| Crystal | Symmetry | System | Functional | Total magnetic moment per atom [μ_B/atom] | measured |
|---|---|---|---|---|---|
| GdGe2Ru2 | I4/mmm, no. 139 | biaxially strained by -0.5% in the (001) plane | r²SCAN+rVV10 | 1.44 | unstrained GdGe2Ru2 (I4/mmm): saturation moment per atom 1.4 μB (in a saturating field, 2 K, vibrating-sample magnetometry) |
| AgCrSeTe | R3m | - | MS2 | 0.75 | - |
| neodymium copper oxide | Fmmm, no. 69 | - | DFT-PBEsol | 0.00 | - |
| CoFeNiPt | Pmmm, no. 47 | under uniaxial strain of +1.6% in the [001] direction | DFT-PBEsol | 1.39 | unstrained CoFeNiPt (alloy, Fm-3m): saturation moment per atom 1.452 μB (50 K, isothermal magnetization) |